Calculated properties

| Compound | Symmetry | Case | Method | Remark | Average volume per atom [Å³/atom] | experiment |
|---|---|---|---|---|---|---|
| ErOs2 | Fd-3m | - | PET-OMat-S (machine-learned potential) | - | 17.9 | - |
| sodium iodate (NaIO3) | Pm-3m | - | PET-OMat-S (machine-learned potential) | - | 14.3 | NaIO3 (Pna21): volume 14.94 Å³/atom (diffraction) |
| RaBi2O6 | P-31m | - | SCAN | - | 18.1 | - |
| AgPtCuAl5 | P4mm | [001] axis strained uniaxially by +1.5% | EAM (force field) | doubtful: it relaxed to a cell whose proportions differ from the given one's by over 8% | 15.8 | - |
| BAl3N2P2 | P3m1 | - | PET-MAD-S 1.6 (machine-learned potential) | - | 14.2 | - |
| lithium metasilicate (Li2SiO3) | Cmc21 | - | DFT-r2SCAN | - | 9.7 | volume 9.84 Å³/atom (diffraction) |
| wurtzite magnesium sulfide | P63mc | initially wurtzite | DFT-r2SCAN | - | 22.7 | MgS (Fm-3m): volume 17.61 Å³/atom (diffraction) |
| In7P3As3Sb | Imm2 | - | PET-OMAD-S (machine-learned potential) | - | 27.8 | - |
| Sn2Ta2SSe7 | P3m1 | +1.6% biaxial strain in the (0001) plane | r2SCAN+D3(BJ) | - | 24.4 | - |
| ScAuTe2 | R-3m | - | DFT-r2SCAN | - | 26.4 | - |
| CaMgTi4O10 | Amm2 | [001] axis strained uniaxially by -0.5% | PET-OMat-S+D3(BJ) (machine-learned potential) | - | 13.9 | - |
| Ni2AgSn6 | C2/m | under biaxial strain of +1.5% in the (001) plane | PET-MAD-S 1.6 (machine-learned potential) | - | 21.9 | - |
| CuAg2PCl6 | R3 | - | SevenNet-0+D3(BJ) (machine-learned potential) | - | 30.8 | - |
| SnSi2O6 | C222 | under biaxial strain of -2.4% in the (001) plane | CHGNet 0.3.0 (machine-learned potential) | - | 16.6 | - |
| ZrTaSnS6 | Cm | - | optPBE-vdW | - | 23.1 | - |
| RbYIn2Br6 | R3 | under biaxial strain of -0.8% in the (10-10) plane | DFT-HSE06 | - | 40.8 | - |